First-principles data

crystal, symmetry, case, experiment, method, remark, result
Ta5CoRu5Pt, Imm2, -, -, SevenNet-l3i5 (machine-learned potential), -, lowest zone-center optical phonon frequency (negative if imaginary) 39.32 cm-1
SnIn2GeP4, Fmm2, -3% biaxial strain in the (001) plane, -, PET-OMAD-S (machine-learned potential), -, "strain-induced change in total energy 10.05 meV/atom; average in-plane normal stress (+ tensile, − compressive) -2.297 GPa"
Ge3Si3N8, R3, -, -, DD-r2SCANH, -, theoretical E_gap 5.21 eV
Sc3C, R-3c, -, -, SevenNet-l3i5 (machine-learned potential), -, ΔHf -0.46 eV per atom
In2Al4N3Sb3, P3m1, -, -, PBEsol, -, mean atomic volume 18.6 Å³ per atom
RbYS2, R-3m, +3.6% shear strain between [11-20] and [0001], -, PBEsol, -, lowest zone-center optical phonon frequency (negative if imaginary) 68.25 cm-1
Pt2Cu3Au3, P2/m, -, -, r²SCAN, -, mean atomic volume 15.0 Å³ per atom
tetragonal perovskite KNbO3, -, shear strain of +3.6% between the [110] and [001] directions, -, r²SCAN, -, strain-induced change in total energy 2.897 meV/atom; shear component of the stress tensor 2.864 GPa
Ca2HfSc3Ir4, C222, -, -, PBEsol, -, ΔHf -0.66 eV per atom
C4H8N2O4, C2/m, at p = 8 GPa, C4H8N2O4 (C2/m) at ambient pressure: volume 9.35 Å³/atom (diffraction), r2SCAN+D3(BJ), -, mean atomic volume 7.4 Å³ per atom
FePdTi2, P4/mmm, -, -, MACE-MPA-0 (machine-learned potential), -, bulk elastic modulus 159 GPa
LaYAl2O6, Imm2, +1.6% uniaxial strain along [100], -, r²SCAN, -, mean atomic volume 10.6 Å³ per atom
WFe3, P4/mmm, -, -, MACE-MPA-0 (machine-learned potential), -, Hill-averaged shear modulus GH 74.32 GPa; VRH Young's modulus 198.1 GPa; C11 255.7 GPa; C12 172.2 GPa; C13 165.7 GPa; C33 259.2 GPa
C18H4I4N4S4, P-1, at p = 6 GPa, -, rVV10, -, mean atomic volume 12.8 Å³ per atom
C12H12N2S2, P-1, -, -, rVV10, -, reciprocal of the direction-averaged inverse hole effective mass 1.850 m₀
MgZn4S4Te, Imm2, -, -, PET-OMat-S (machine-learned potential), -, mean atomic volume 22.5 Å³ per atom
AlGaN2, P3m1, uniaxial strain ε = -1.2% along [0001], -, PBEsol, -, static dielectric constant 9.4
Mg4Sc6HfZr, I4/mmm, -, -, r²SCAN, -, lattice parameter a 4.612 Å; lattice parameter c 26.57 Å; D_calc 3.741 g/cm³; average nearest-neighbor distance 3.174 Å; smallest first-neighbour distance of magnesium 3.184 Å; d_max from Mg to its first coordination shell 3.261 Å
WCo3, P-6m2, -, -, PBEsol+DMFT, -, largest lasting magnetic moment of any d shell in the paramagnetic regime 0.803 Bohr magnetons; largest instantaneous d-electron local moment 1.623 Bohr magnetons; quasiparticle mass enhancement 1.977
Sc3FeO6, Cmc21, non-spin-polarized, -, r²SCAN, -, mean atomic volume 11.0 Å³ per atom
RuRh2Al3, P4/mmm, -, -, MACE-MPA-0 (machine-learned potential), -, bulk elastic modulus 202 GPa
Ni5AgIn9, P31m, -, -, r²SCAN, -, lattice parameter a 7.670 Å; lattice parameter c 5.386 Å; D_calc 8.682 g/cm³; average nearest-neighbor distance 2.648 Å; smallest first-neighbour distance of indium 2.610 Å; d_max from In to its first coordination shell 3.330 Å
gamma-Ni2SiO4, -, uniaxial strain ε = -0.5% along [111], "Ni2SiO4 (Pnma): ordered moment 2.08 μB (for Ni, the larger of two sites' moments, at 2 K, by neutron diffraction, on a powder)", MVS, -, largest local magnetic moment (spin contribution) 1.673 Bohr magnetons
HfFeAl5, P4/mmm, "(110) biaxial strain, ε = -2.4%", -, MACE-MPA-0 (machine-learned potential), -, "strain-induced change in total energy 16.95 meV/atom; average in-plane normal stress (+ tensile, − compressive) -7.337 GPa"
Zr2Cd3Ga, Fmmm, -, -, LDA, -, theoretical E_gap 0.00 eV
Ag2Cu5, C2/c, -, -, vdW-DF2, doubtful: it includes the strain energy of another functional's geometry, ΔHf 0.18 eV per atom
Ta2Co3NiSi4, C222, -, -, HSE06, doubtful: the cell isn't fully relaxed, theoretical E_gap 0.00 eV
BeHg3S4, P-43m, "(001) biaxial strain, ε = +1.2%", -, PBEsol, -, mean atomic volume 22.3 Å³ per atom
Ni8Zn, I4/mmm, uniaxial strain ε = +1% along [110], -, HSE06, -, density of electronic states g(E) within roughly 0.2 eV on either side of the Fermi level 0.232 states/eV per atom; spin polarization ratio near the Fermi energy -7.01 %; largest local magnetic moment (spin contribution) 0.799 Bohr magnetons
FeSi2, Cmce, -, "band gap 0.85 eV (β, direct)", PBEsol, -, theoretical E_gap 0.75 eV
Hf6CoSe2, P-62m, -, -, rVV10, -, "C33 209.0 GPa; C44 82.97 GPa; Poisson's ratio νH in the Hill approximation 0.275; polycrystalline longitudinal sound velocity 4.202 km/s; speed of sound (shear waves, polycrystal) 2.340 km/s; elastic Debye temperature θD 289.5 K"
TaRu, P4/mmm, -1.5% uniaxial strain along [001], -, PET-OMat-S (machine-learned potential), -, strain-induced change in total energy 2.261 meV/atom; tension-positive uniaxial stress -2.876 GPa